Simulation summary

Task: estimate the optB88-vdW result for the (010) surface plane of alumina (space group No. 60) (d_slab = 9.6 Å).
Answer: ionization energy 6.7 eV

Task: estimate the MS2 result for the (010) surface plane of C₂GeSi₃ (space group No. 9) (d_slab = 10.1 Å).
Answer: ionization energy 5.0 eV

Task: estimate the PBEsol result for a (100) film of O₅PTa (thickness: approx. 10 Å, indexing: ordered cell).
Answer: ionization energy 7.6 eV

Q: What does HSE06@PBE give for a sheet of Ge₆S₃Se₅Sn₂ (space group No. 6) (2 layers thick) (remark: doubtful: the reference from which the result counts may be unsound)?
A: The ionization energy is 4.9 eV.

Task: estimate the LDA result for the (010) surface plane of bismuth selenochloride (space group No. 62) (d_slab = 8.3 Å).
Answer: ionization energy 6.1 eV

Q: What does PBE give for the (101̄0) surface plane of zinc oxide (d_slab = 8.5 Å)?
A: The ionization energy is 5.8 eV.
Experimentally, it has an ionisation energy of 7.82 eV ((10-10) face).

Q: What does PBE give for a (110) film of gallium phosphide (t ≈ 12 Å, outermost P atoms replaced with As)?
A: The ionization energy is 5.0 eV.

Q: What does PBEsol give for the (112̄0) surface plane of AlInSb₂ (space group No. 156) (d_slab = 11.2 Å)?
A: The ionization energy is 4.8 eV.

Task: estimate the HSE06@PBE result for the (010) surface plane of monoclinic zirconia (space group No. 14) (d_slab = 7.8 Å).
Answer: ionization energy 4.8 eV

Q: What does HSE06@PBE give for a sheet of MoO₆W (space group No. 6) (2 layers thick) (remark: doubtful)?
A: The ionization energy is 8.8 eV.

Task: estimate the LDA result for a sheet of Ga₂SSe (space group No. 160) (2 layers thick) (remark: doubtful).
Answer: ionization energy 6.0 eV

Q: What does PBEsol+D3 give for the (11-20) surface of MgCd2SeTe2 (space group P3m1) (8.9 Å film)?
A: The ionization energy is 5.6 eV.

Q: What does r2SCAN0 give for the (110) surface plane of zinc-blende aluminum phosphide (d_slab = 3.9 Å)?
A: The ionization energy is 7.1 eV.

Task: estimate the PBE result for the (112̄0) surface plane of anti-CdCl2-type cesium oxide (d_slab = 10.3 Å).
Answer: ionization energy 2.2 eV

Q: What does PBE give for the (100) surface plane of Ag₃Cl₄Li (space group No. 12) (d_slab = 12.8 Å)?
A: The ionization energy is 6.1 eV.

Q: What does PBE give for the (100) surface of Bi2O2Se (space group I4/mmm) (3.9 Å film)?
A: The ionization energy is 5.0 eV.
Experiment gives Bi2O2Se (I4/mmm) an ionisation energy of 5.1 eV (n-type, valence band level).

Task: estimate the HSE06@PBE result for the (11-20) surface of GaAlP2 (space group P3m1) (7.7 Å film).
Answer: ionization energy 6.2 eV

Task: estimate the HSE06 result for the (001) surface plane of α-cristobalite silica (d_slab = 8.8 Å).
Answer: ionization energy 9.3 eV
In the lab, SiO2 (amorphous) shows an ionisation energy of 9.4 eV.

Q: What does HSE06@PBE give for a sheet of CdI2-type hafnium disulfide (2 layers thick)?
A: The ionization energy is 6.9 eV.

Task: estimate the PBE result for a (100) film of Al₅As₂P₃ (approx. thickness: 8 Å, orientation: {110} (parent cubic basis), substitution: Sb for outermost As).
Answer: ionization energy 5.4 eV

Task: estimate the revPBE result for the (11-20) surface of NaKCl2 (space group R-3m) (8.5 Å film).
Answer: ionization energy 5.9 eV

Q: What does r2SCAN give for a sheet of Ga2TeSe (space group P3m1) (2 layers) (remark: doubtful)?
A: The ionization energy is 5.0 eV.

Task: estimate the PBE result for the (010) surface plane of BInN₄Sc₂ (space group No. 8) (d_slab = 6.9 Å) (remark: doubtful: the cells may differ in a second way, such as a distortion that only some of them made, so their differences needn't come from the stated change).
Answer: ionization energy 4.0 eV

Task: estimate the HSE06@PBE result for a sheet of In2SeS (space group R3m) (4 layers) (remark: doubtful).
Answer: ionization energy 6.3 eV